DFT results

We ran r²SCAN+D3(BJ) on the I(Na)× defect in Cl2 I1 Na1 (R3̄m, No. 166) (calculated in a cell of 28 atoms) and found that its calculated largest gap near E_F is 1.241 eV and its calculated E_LUMO − E_HOMO is 0.231 eV. We ran hybrid DFT (HSE06) on As substituting for O in corundum-type In2O3 (R-3c) (1 in 24) (remark: doubtful) and found that its calculated largest gap near E_F is 1.120 eV. Measurements on undoped In2O3 (corundum type, R-3c) find a band gap of 3.0 eV (approximate). When the Sn(Ti) defect in titanium dioxide-II (Pbcn, No. 60) (1 of 8 replaced) is calculated with DFT (PBEsol), the calculated largest gap near E_F is 2.522 eV and the calculated E_LUMO − E_HOMO is 2.522 eV. Experimentally, TiO2 (Pbcn) has a band gap of 3.18 eV (powder, nanostructure, valence-loss EELS and UV-VIS diffuse reflectance). We ran r²SCAN+D3(BJ) on the Co(Ni) defect in O1-nickel dioxide (P3̄m1, No. 164) (1 of 18 replaced) and found that its calculated largest gap near E_F is 0.808 eV and its calculated E_LUMO − E_HOMO is 0.808 eV. We ran HSE12 on CuFeI4 (C2) and found that its calculated largest gap near E_F is 2.182 eV, its calculated E_LUMO − E_HOMO is 2.182 eV and its highest spin moment of any atom is 3.889 μ_B. We ran HISS on the V(Cl)× defect in Cl6 In1 Li2 Rb1 (R3̄, No. 148) (calculated in a cell of 30 atoms) and found that its calculated largest gap near E_F is 3.015 eV, its calculated E_LUMO − E_HOMO is 1.787 eV, its cell spin magnetic moment is 1 μ_B and its highest spin moment of any atom is 0.320 μ_B. We ran MS2 on the Zn(V) defect in scheelite-type yttrium orthovanadate (I4₁/a, No. 88) (1 of 4 replaced) and found that its calculated largest gap near E_F is 1.766 eV and its calculated E_LUMO − E_HOMO is 0.000 eV. Experimentally, undoped YVO4 (I41/amd) has a band gap of 3.8 eV. We ran hybrid DFT (HSE06) on Al2 Ga1 P3 (Pm, No. 6) and found that its calculated largest gap near E_F is 2.284 eV and its calculated E_LUMO − E_HOMO is 2.284 eV.